DFT results

Crystal; Space group; System; Functional; Remark; Result; experimental value
Ba3MoO6; C2/m; +1.5% biaxial strain in the (001) plane; DFT-PBEsol; -; volume 16.7 Å3/atom; -
Zr₄C₃N; Pm-3m; -; DFT-r2SCAN; -; "crystallographic density Dx 6.722 g/cm^3; mean nearest-neighbour distance 2.340 Å; a-axis lattice constant 4.680 Å; mean distance d_avg of the 6 nearest atoms from the Zr site 2.340 Å"; -
TaRhPdAg; Pmmm; -; DFT-PBEsol; -; bulk modulus B 222 GPa; -
K₂LiScI₂Br₄; I4/m; +1.5% (110) biaxial strain, out-of-plane dimension fixed; r2SCAN+rVV10; -; "total energy per atom referenced to zero strain 2.148 meV per atom; mean in-plane stress σ∥ (positive = tensile) 0.699 GPa"; -
HgGeS; P3m1; +2.4% biaxial strain in the (0001) plane, other dimensions held; DFT (LDA); doubtful: it relaxed to a cell whose proportions differ from the given one's by over 8%; "mean density of states in a window of roughly ±0.2 eV centred on EF 0.130 states/eV per atom; total energy per atom referenced to zero strain 6.211 meV per atom; mean in-plane stress σ∥ (positive = tensile) 1.796 GPa"; -
1T-TaS₂; P-3m1; (0001)-plane biaxial strain: -1.2%; HSE06+D3(BJ); without LO-TO splitting; highest-frequency Γ mode without LO–TO splitting 410 cm⁻¹; unstrained TaS2 (2H, P63/mmc): highest zone-centre phonon = 404 cm⁻¹ (single crystal, 300 K, Raman spectroscopy)
NbVFe; Imma; -; DFT-HSE06; -; volume 13.5 Å3/atom; -
Sr₄NiPtCu₂P₄; Imm2; (001)-plane biaxial strain: -2%; DFT-r2SCAN; -; "a-axis lattice constant 3.954 Å; lattice constant b 17.33 Å; c-axis lattice parameter 7.080 Å; crystallographic density Dx 5.855 g/cm^3; mean nearest-neighbour distance 2.575 Å; shortest P–neighbor distance in the first coordination shell 2.225 Å"; -
SnSiS₂Se₂; C2; -; PET-OMat-S (machine-learned potential); -; bulk modulus B 19 GPa; -
MgZn₂Te₃; P31m; -; OFR2; -; ΔHf -0.62 eV atom⁻¹; -
K₃Na₆As₂P; Immm; -; PET-OMat-S (machine-learned potential); -; volume 25.2 Å3/atom; -
Ga₂BAlN₃P; Pm; -; DFT-PBEsol; without LO-TO splitting; highest-frequency Γ mode without LO–TO splitting 857 cm⁻¹; -
ordered In₀.₈Al₀.₂P; I-4; -; r2SCAN+D3(BJ)+SOC; -; calculated energy band gap 1.51 eV; In0.8Al0.2P (P63mc): band gap = 1.8 eV (nanostructure, 300 K, broad cathodoluminescence peak assigned to the shell)
B₂CS; I-42d; -; PET-OMAD-S (machine-learned potential); -; "shear modulus (VRH average) 216.6 GPa; VRH Young's modulus 486.0 GPa; elastic constant C11 457.4 GPa; elastic constant C12 79.40 GPa; elastic constant C13 90.96 GPa; elastic constant C33 491.3 GPa"; -
InSc3O6; R-3; -; DFT-PBEsol; without LO-TO splitting; highest-frequency Γ mode without LO–TO splitting 629 cm⁻¹; -
ordered AlP₀.₂₅As₀.₇₅; Pm; -; GFN1-xTB (tight binding); -; Debye temperature ΘD from the average sound velocity 352.7 K; -
wurtzite ZnTe; -; at 0.5 GPa; DFT-PBEsol; -; volume 27.7 Å3/atom; ZnTe (P63mc) at ambient pressure: volume = 27.59 Å³/atom (diffraction)
VCuSe2; P63mc; on the lattice of NbCuSe2; v2-sregTM; -; calculated energy band gap 0.00 eV; -
Sr₂ZnGa₃Al₄; P-4m2; -; PET-OMAD-S (machine-learned potential); without LO-TO splitting; highest-frequency Γ mode without LO–TO splitting 307 cm⁻¹; -
Heusler VNi2Sn; Fm-3m; -; RPA@PBEsol; doubtful: it includes the strain energy of another functional's geometry; ΔHf -0.21 eV atom⁻¹; -
ZrAl₂Si; I4/mmm; -; DFT-HSE06; -; min. optical phonon freq. at Γ (imag. as negative) 122.0 cm⁻¹; -
CoBiS; Pmn2₁; -; SevenNet-l3i5 (machine-learned potential); -; volume 18.6 Å3/atom; -
AgBi3S6; P-1; +1.6% uniaxial strain along [010], other dimensions held; DFT-r2SCAN; without LO-TO splitting; highest-frequency Γ mode without LO–TO splitting 311 cm⁻¹; -
Sc3CoAl3Ge2; P-62m; +1.5% biaxial strain in the (10-10) plane; DFT-r2SCAN; -; "mean density of states in a window of roughly ±0.2 eV centred on EF 0.301 states/eV per atom; total energy per atom referenced to zero strain 5.610 meV per atom; mean in-plane stress σ∥ (positive = tensile) 3.438 GPa"; -
AlB2-type TiB₂; -; -; optPBE-vdW; -; "mean density of states in a window of roughly ±0.4 eV centred on EF 0.151 states/eV per atom; Drude ħω_p (rms average over x, y and z) 3.526 eV; unscreened plasma energy in the basal plane 3.619 eV; ρ0λ averaged over transport directions 23.46 10⁻¹⁶ Ω m²; basal-plane ρλ 21.47 10⁻¹⁶ Ω m²; ρ0λ along c 28.79 10⁻¹⁶ Ω m²"; -
rutile SnO₂; P4₂/mnm; shear strain of +1.5% between the [100] and [001] directions; r2SCAN+rVV10; -; "total energy per atom referenced to zero strain 0.856 meV per atom; tangential stress 1.524 GPa"; -
Cu₂AlGaS₂Se₂; C2; -; DFT-HSE06; -; "mean Al–neighbor distance (4 nearest neighbors) 2.334 Å; mean Ga–neighbor distance (4 nearest neighbors) 2.359 Å"; -
hexagonal Fe₃Sn; -; shear strain of +3.6% between the [11-20] and [0001] directions; HISS; -; net magnetization 2.22 μB/atom; Fe3Sn (P63/mmc): net moment = 1.7 μB/atom (at 2 K, by SQUID magnetometry, on a single crystal)
Ti2MoS5Se; Cm; -; rVV10; -; min. optical phonon freq. at Γ (imag. as negative) 80.80 cm⁻¹; -
TiRhCuGa; F-43m; -; MACE-MPA-0 (machine-learned potential); -; bulk modulus B 158 GPa; -
ordered Mg₀.₂₅Hg₀.₇₅Te; P-43m; -; DFT-PBEsol; -; "shear modulus (VRH average) 12.89 GPa; VRH Young's modulus 34.92 GPa; elastic constant C11 50.10 GPa; elastic constant C12 34.88 GPa; elastic constant C44 18.35 GPa; Poisson's ratio from the Hill-averaged bulk and shear moduli 0.354"; -
Ca₃RhC₄; C2/m; -; HSEsol; -; volume 15.7 Å3/atom; -